Calculated properties

delafossite ScCuO2 (R-3m); HSE03; calculated minimum vertical band gap: 3.417 eV [measured: optical gap 3.88 eV (3-layer polytype, powder, UV-vis absorption spectra)]
diamond (carbon), -2% (001) biaxial strain; GFN1-xTB (tight binding); calculated minimum vertical band gap: 5.811 eV [measured: unstrained C (diamond, Fd-3m): smallest direct gap 7.3 eV (Γ25'v to Γ15c)]
Zn2SeTe (P-4m2), +2% uniaxial strain along [001]; PBE0; calculated minimum vertical band gap: 2.345 eV [measured: unstrained ZnSe0.5Te0.5 (alloy, F-43m): band gap 2.12 eV]
trigonal BeSnS2 (P3m1, no. 156); HSE06; calculated minimum vertical band gap: 1.246 eV
antifluorite rubidium sulfide, at p = 2 GPa; GW (G₀W₀@PBE); calculated minimum vertical band gap: 4.364 eV
cubic BaF2 (Fm-3m), at 6 GPa; HSE06@PBE; calculated minimum vertical band gap: 9.477 eV [measured: BaF2 (fluorite, Fm-3m) at ambient pressure: smallest direct gap 11.0 eV (single crystal, Γ15-Γ1 interband transition, above exciton peak, reflection spectra)]
zinc blende SiGe, -2.4% (001) biaxial strain; B3LYP; calculated minimum vertical band gap: 3.241 eV
half-Heusler ScPdSb, at p = 3 GPa; optB88-vdW; calculated minimum vertical band gap: 1.172 eV
cubic boron arsenide, +2.25% biaxial strain in (001), no Poisson relaxation; PBEsol; calculated minimum vertical band gap: 2.979 eV [measured: unstrained BAs (zinc blende, F-43m): smallest direct gap 4.12 eV (300 K, spectroscopic ellipsometry)]
w-boron nitride (P63mc, no. 186), -1.6% (11-20) biaxial strain; GW (G₀W₀@PBEsol); calculated minimum vertical band gap: 10.32 eV [measured: BN (hexagonal (h-BN), P63/mmc): smallest direct gap 6.45 eV (film, doped, 300 K, photocurrent excitation spectroscopy)]
zinc blende silicon carbide, under uniaxial strain of +3% in the [111] direction; GFN1-xTB (tight binding); calculated minimum vertical band gap: 3.677 eV [measured: unstrained SiC (cubic, F-43m): smallest direct gap 6.0 eV (300 K)]
half-Heusler lithium magnesium nitride; GW (G₀W₀@PBEsol); calculated minimum vertical band gap: 3.751 eV [measured: LiMgN (alloy, Fm-3m): band gap 3.3 eV]
cubic potassium bismuthide, at the lattice parameters of K3Sb; PBE; calculated minimum vertical band gap: 0.467 eV
MgGeN2 (P3m1), -0.75% biaxial strain in the (0001) plane; PBEsol+SOC; calculated minimum vertical band gap: 0.268 eV [measured: MgGeN2 (Pna21): band gap 4.28 eV (film, optical transmittance)]
BeZnSeTe (P3m1); GW (G₀W₀@PBE); calculated minimum vertical band gap: 2.456 eV
cassiterite (tin dioxide), rutile-type starting structure; HSE06; calculated minimum vertical band gap: 2.728 eV [measured: band gap 3.5 eV (rutile)]
cuprite copper(I) oxide, at p = 16 GPa; HSE06; calculated minimum vertical band gap: 1.324 eV [measured: Cu2O (cuprite, Pn-3m) at ambient pressure: band gap 2.2 eV]
α-KHF2 (I4/mcm), at 16 GPa; HSE06@PBE; calculated minimum vertical band gap: 10.74 eV
trigonal SnSi3 (P3m1, no. 156), +2% (0001) biaxial strain; LAK; calculated minimum vertical band gap: 0.374 eV
AlSb (F-43m), at 4 GPa; GW (G₀W₀@PBE); calculated minimum vertical band gap: 2.855 eV [measured: AlSb (F-43m) at ambient pressure: smallest direct gap 2.3 eV (300 K)]
BaAlGeH (P3m1), +2% biaxial strain in the (0001) plane, other dimensions held; HSE06@PBE; calculated minimum vertical band gap: 1.562 eV
fluorite-type strontium chloride (Fm-3m, no. 225), at p = 1.5 GPa; rSCAN; calculated minimum vertical band gap: 5.964 eV [measured: SrCl2 (Fm-3m) at ambient pressure: band gap 7.5 eV (Cl K and L2)]
rhombohedral BaTiO3 (R3m), +1.5% biaxial strain in the (0001) plane, other dimensions held; r2SCAN; calculated minimum vertical band gap: 3.274 eV [measured: unstrained BaTiO3 (P4mm): smallest direct gap 3.05 eV (298 K, optical absorption)]
Zn2SiO4 (Fd-3m); HSE06@PBE; calculated minimum vertical band gap: 4.536 eV [measured: Zn2SiO4 (willemite, R-3): band gap 5.4 eV]